Calculated properties

Crystal	Space group	Case	Theory	Remark	Cell volume per atom [Å^3/atom]	experimental value
tetragonal CaYPd$_{4}$Si$_{2}$P$_{2}$	P4mm	+2% uniaxial strain along [110]	SG4	-	16.4	-
Pb3Hg5S8	P3m1	-	PET-OMat-S (machine-learned potential)	-	30.2	-
monoclinic MoSe$_{2}$	C2/m	-	r2SCAN+rVV10	-	21.1	-
tetragonal Pd$_{12}$CuSn$_{3}$	P4/mmm	-	PBEsol	-	15.2	-
tetragonal SrNbPSe$_{2}$	P4/mmm	-	PBEsol	-	24.5	-
cubic IrRhZnAl	P$\bar{4}$3m	-	PBEsol	-	13.2	-
cubic SnS$_{2}$	Fd$\bar{3}$m	at 2 GPa	r2SCAN	-	22.7	-
monoclinic CsKTi$_{2}$O$_{12}$I$_{2}$	C2	+2.4% biaxial strain in the (001) plane	PBEsol	-	16.8	-
monoclinic Ni$_{2}$AuAl$_{5}$	P2	-	r2SCAN	-	13.9	-
trigonal Cs$_{2}$LiRhF$_{6}$	P$\bar{3}$m1	-	PBE0-1/3	-	17.6	-
tetragonal SrCuSF	P4/nmm	-1.2% uniaxial strain along [001]	PET-MAD-S 1.6 (machine-learned potential)	-	16.7	unstrained SrCuSF (P4/nmm): volume = 16.94 Å³/atom (diffraction)
rhombohedral Sc$_{2}$Al$_{3}$BN$_{6}$	R3	+1% biaxial strain in the (0001) plane	PBEsol	-	10.7	-
cubic Mn$_{2}$OsSi	F$\bar{4}$3m	-	SevenNet-l3i5 (machine-learned potential)	-	12.2	-
Ba3Sc4O9	R-3	-	PBEsol	-	14.2	-
monoclinic Pb$_{4}$Mg$_{2}$Se$_{3}$Te$_{3}$	Cm	at 1.5 GPa	PBEsol	-	27.4	-
trigonal KIrO$_{2}$	P$\bar{3}$m1	-	r2SCAN	-	13.4	-
tetragonal CrFe$_{2}$Ni$_{5}$	I4/mmm	-2% biaxial strain in the (001) plane	r2SCAN	doubtful: it relaxed to a cell whose proportions differ from the given one's by over 8%	11.3	-
orthorhombic C$_{2}$H$_{3}$As	Cmc2$_{1}$	-	r2SCAN+rVV10	-	13.6	-
Cu3In2Bi	Amm2	-	PBEsol	-	19.0	-
monoclinic BeCu$_{2}$SiTeSe$_{3}$	Cm	-	PBEsol	-	20.6	-
Ga3AlN4	P3m1	-0.8% uniaxial strain along [0001]	PBEsol	-	11.1	-
rhombohedral Y$_{2}$Se$_{3}$	R$\bar{3}$	-	r2SCAN	-	29.8	-
trigonal RuCo$_{2}$NiAl$_{2}$	P3m1	at 5 GPa	CHGNet 0.3.0 (machine-learned potential)	-	11.8	-
HfZrVTe6	R3	-	rVV10	-	29.8	-